| Crystal | Space group | System | Method | Remark | Result | expt. |
|---|---|---|---|---|---|---|
| CaAgAsO<sub>4</sub> | Cmcm, orthorhombic | - | r²SCAN | - | conduction-band effective mass 0.39 m_e | - |
| Hg<sub>2</sub>NbMoSe<sub>4</sub> | Pmm2, orthorhombic | - | optB88-vdW | - | volume 24.0 A^3/atom | - |
| NbSiB | Cmcm, orthorhombic | - | r²SCAN | - | ΔE<sub>f</sub> -0.60 eV per atom | - |
| BiSbO4 | P2/c | - | HSE | - | computed minimum direct energy gap 3.37 eV | - |
| Zr6FePb2 | P-62m | - | r²SCAN | - | largest atom-resolved magnetic moment 1.86 μB; spontaneous magnetization 0.00 T; magnitude of the spin polarization at the Fermi level 0.0 %; energy of the lowest non-ferromagnetic order relative to the ferromagnetic state -13 meV per magnetic atom | - |
| Li2Rh2PdZn | P-6m2 | element: Li | r²SCAN | - | binding energy of the most weakly bound Li atom 1.35 eV; potential vs. Li metal for removing the least tightly bound Li atom 1.35 V; effective volume of the most weakly bound Li atom 2.7 Å^3; change in total magnetization of the cell upon extraction of one lithium atom 0.54 μB | - |
| In<sub>3</sub>AsSe<sub>3</sub> | Pmm2, orthorhombic | - | r2SCAN+rVV10 | - | m<sub>h</sub>* along the heaviest direction 43.44 m_e; splitting between the top two valence bands at the VBM 0.73 eV; smallest splitting between the lowest and next conduction bands near the conduction band minimum 1.50 eV; minimum splitting between the top two valence bands near the VBM 0.53 eV | - |
| Pd<sub>3</sub>CdTlPb | P-6m2, hexagonal | - | phonons alone in PBEsol, at 300 K | - | 300 K mean free path of conduction electrons 10.2 nm | - |
| RbAu | I4<sub>1</sub>/amd, tetragonal | - | r²SCAN | - | net magnetic moment μ 0.00 μB per atom | - |
| KP<sub>8</sub> | P1, triclinic | - | HSE06 with spin-orbit coupling | - | E<sub>g</sub>,dir − E<sub>g</sub> (HSE06+SOC) 0.03 eV; E<sub>g</sub>(HSE06) − E<sub>g</sub>(HSE06+SOC) 0.00 eV | - |
| Zn5Se4I2 | P-4m2 | - | HSE06 with spin-orbit coupling | - | E<sub>g</sub>,dir − E<sub>g</sub> (HSE06+SOC) 0.00 eV; E<sub>g</sub>(HSE06) − E<sub>g</sub>(HSE06+SOC) 0.23 eV | - |
| Li<sub>2</sub>HgOBr<sub>2</sub> | Cmc2<sub>1</sub>, orthorhombic | - | r²SCAN | - | high-frequency dielectric constant 3.51 | - |
| Ca<sub>2</sub>Ga<sub>2</sub>Sb | R-3m, rhombohedral | - | r²SCAN | - | volume 25.8 A^3/atom | - |
| Ca<sub>2</sub>Pd | P-62m, hexagonal | wavelength: 633, thickness: 10 | GGA-PBEsol | - | CIELAB chroma 14; solar absorptance of a flat surface 39 %; visible light transmittance of a film 10 nm thick 45 %; width of the energy window where the principal components of Re ε differ in sign 0.00 eV; polarization-dependent reflectance difference (633 nm) 5 points | - |
| Nb6NiPd | Pm-3 | - | r2SCAN+rVV10 | - | solar absorptance of a flat surface 30 %; plasmonic FOM (−Re ε/Im ε) at 633 nm 0.25; reflectivity at 633 nm 68 %; visible light transmittance of a film 10 nm thick 12 %; polarization-dependent reflectance difference (633 nm) 0 points; ⟨ε<sub>2</sub>^inter⟩ (λ = 800–2500 nm) 79.5 | - |
| SrHg4 | Imma | - | r²SCAN | - | ΔE<sub>f</sub> -0.39 eV per atom | - |
| Na3AuN4 | P-3m1, no. 164 | - | r²SCAN | - | computed bandgap energy 0.00 eV | - |
| zircon-type NbBO<sub>4</sub> | - | - | r2SCAN with independent particles and HSE06's gap, where absorption reaches 1 per μm | by direct transitions alone, 0.21 eV above the indirect gap | absorption onset (α = 1 μm⁻¹) 4.45 eV | - |
| ScAl<sub>3</sub>O<sub>6</sub> | Cm, monoclinic | - | r²SCAN | - | high-frequency dielectric constant 3.28; frequency of the lowest-lying optic mode at the zone centre 149 1/cm; highest zone-centre vibrational frequency including the LO shift 929 1/cm | - |
| Ba4Ge | Pm-3m | - | r2SCAN, from the optical spectrum | - | free-carrier plasma energy 1.29 eV | - |
| MgC<sub>2</sub>O<sub>4</sub> | P2<sub>1</sub>/c, monoclinic | - | r2SCAN+rVV10 | - | ΔE<sub>f</sub> -1.81 eV per atom | MgC2O4 (phase not stated): formation enthalpy = -1269 kJ/mol (298 K) |
| Ba<sub>2</sub>Bi<sub>2</sub>O<sub>2</sub>S<sub>3</sub> | C2/m, monoclinic | - | r²SCAN | - | volume 25.0 A^3/atom | - |
| Ra<sub>3</sub>B<sub>2</sub>Se<sub>6</sub> | R-3c, rhombohedral | - | r2SCAN+rVV10 | - | computed Kane energy E<sub>P</sub> of the lowest direct interband transition 0.01 eV | - |
| In<sub>4</sub>Sn | I4/m, tetragonal | - | r2SCAN+rVV10, from the optical spectrum | - | free-carrier plasma energy 9.83 eV | - |
| RbNa<sub>2</sub>BN<sub>2</sub> | Immm, orthorhombic | - | r2SCAN, of the electrons alone, at long wavelengths | - | refractive index n 1.818; birefringence δ 0.130 | - |
| LaTh<sub>2</sub> | Immm, orthorhombic | - | anisotropic Eliashberg theory in PBEsol | - | critical temperature within the anisotropic Migdal–Eliashberg formalism 4.8 K | - |
| KOCN | R3m, rhombohedral | - | r²SCAN | - | volume 19.8 A^3/atom | - |
| Cs<sub>2</sub>ZnF<sub>4</sub> | Pnma, orthorhombic | - | r²SCAN | - | net magnetic moment μ 0.00 μB per atom | - |
| SnCN<sub>2</sub> | Pna2<sub>1</sub>, orthorhombic | - | r²SCAN | - | net magnetic moment μ 0.00 μB per atom | - |
| YVO4 | I41/amd | - | r²SCAN | - | ε(0) 11.2 | static permittivity = 11.03 (polycrystal, microwave TE01δ resonator) |
| ThSbTe | I4/mmm, tetragonal | - | r2SCAN+rVV10 | - | mass per unit volume 8.96 g/cm^3; energy above the convex hull of competing phases 24 meV/atom; cohesive energy 5.09 eV per atom; density of states at the Fermi energy 0.38 per eV per atom | - |
| BaSrNb<sub>2</sub>O<sub>6</sub> | P4/mmm, tetragonal | - | r²SCAN | - | volume 13.5 A^3/atom | - |